First-principles data

optB88-vdW gives LaCo5Al2 [I4/mmm] a calculated electronic band gap of 0.0 eV.
DFT (r2SCAN) gives FePtCu2 [P4mm] (in the FeNiCu2 lattice) a calculated electronic band gap of 0.0 eV.
hybrid DFT (HSE06) gives ScTlGeI6 [P312] a calculated electronic band gap of 3.0 eV.
r2SCANh gives AuAsO4 [C2/c] a calculated electronic band gap of 3.2 eV.
DFT (r2SCAN) gives VCu [Pmma] (in the VPt lattice) a calculated electronic band gap of 0.0 eV.
hybrid DFT (HSE06) gives AlNO4 [P21] a calculated electronic band gap of 7.7 eV.
DFT (LDA) gives Ga4PAsSb2 [P-4m2] a calculated electronic band gap of 0.0 eV.
B1WC predicts that Cd2ZnSe2Te [Imm2] has a calculated electronic band gap of 1.3 eV.
B3LYP predicts that MgCd4S5 [I-4] has a calculated electronic band gap of 2.8 eV.
DFT (PBEsol) predicts that spinel CdRh2O4 (in the ZnRh2O4 lattice) has a calculated electronic band gap of 0.9 eV.
r2SCAN+SOC predicts that HfNb3Ru2N6 [P3m1] has a calculated electronic band gap of 0.0 eV.
DSH gives ZnWO4 [I41/a] a calculated electronic band gap of 4.9 eV.
r2SCAN+D3(BJ)-ATM gives PdAg5 [Cmmm] (+0.8% biaxial strain in the (100) plane) a calculated electronic band gap of 0.0 eV.
r2SCAN0 predicts that Rb2K2BeAsP [R3m] (-1% uniaxial strain along [11-20]) has a calculated electronic band gap of 2.3 eV.
HSE06+D3(BJ) predicts that HfZrBr5Cl [Cm] has a calculated electronic band gap of 0.9 eV.
HLE17 predicts that CuAgAl2S2Se2 [P1] has a calculated electronic band gap of 2.4 eV.
WC predicts that Zn4Cd2Te5Se [Cm] has a calculated electronic band gap of 0.6 eV.
QSGW predicts that wurtzite MgTe [P63mc] has a calculated electronic band gap of 4.4 eV. When it is measured, the band gap is 3.49 eV (β, wurtzite, direct).
HISS predicts that Mg5S4Te [I-4m2] (+2.25% biaxial strain in the (001) plane) has a calculated electronic band gap of 3.1 eV.
optB86b-vdW gives CuZr2N [R3m] a calculated electronic band gap of 0.0 eV.
HSE06+D3 gives NaAlP2S6 [C2] a calculated electronic band gap of 3.8 eV.
DFT (LDA) gives YbOCl [R-3m] (under an applied pressure of 6 GPa) (remark: 4f levels left out) a calculated electronic band gap of 4.2 eV.
hybrid DFT (HSE06) predicts that TaRh2Ru [P4/mmm] (in the TaRh2Ni lattice) has a calculated electronic band gap of 0.0 eV.
r2SCAN0 predicts that RbCaSbCl6 [P312] has a calculated electronic band gap of 5.4 eV.
N12-SX gives In2Al2PAs3 [Cm] (in the Ga2Al2PAs3 lattice) a calculated electronic band gap of 1.7 eV.
hybrid DFT (HSE06) gives Ba2MgAlBO6 [R3m] a calculated electronic band gap of 5.3 eV.
DFT (r2SCAN) gives Ti2Mg [I4/mmm] a calculated electronic band gap of 0.0 eV.
hybrid DFT (HSE06) gives SrCu2In2 [I4/mmm] (in the SrIr2In2 lattice) a calculated electronic band gap of 0.0 eV.
hybrid DFT (HSE06) gives Ba2Co3S5 [Cmmm] (remark: not the ground state) a calculated electronic band gap of 0.0 eV.
LC-ωPBE predicts that BaSrGe [F-43m] has a calculated electronic band gap of 4.5 eV.
MS2 predicts that Ga2AlN3 [I-4m2] (-0.75% biaxial strain in the (110) plane) has a calculated electronic band gap of 2.4 eV. Experimentally, Ga2AlN3 (alloy, P63mc) has a band gap of 4.09 eV (film, photoluminescence peak).
hybrid DFT (HSE06) predicts that Ni2AuSn2 [P3m1] (at 3 GPa) has a calculated electronic band gap of 0.0 eV.